Task: estimate the DFT (PBEsol) result for Ru₄Ti₃Al (space group Im3̄m).
Answer: computed Eg 0.0 eV

Q: What does DFT (PBEsol) give for rutile-type RuO₂?
A: The room-temperature resistivity is 40 uOhm cm.
In experiments on it, the resistivity is 40 μΩ cm (298 K).

Q: What does DFT (PBEsol) give for Ti₂CN (space group P6̄m2)?
A: The formation energy from the elements is -1.2 eV/atom.

Task: estimate the DFT (PBEsol) result for alpha-Ta₂C (space group P3̄m1) (-3.6% (0001) biaxial strain).
Answer: cell volume per atom 13 Å³/atom
When unstrained Ta2C (P-3m1) is measured, the volume is 13.77 Å³/atom (293 K, diffraction).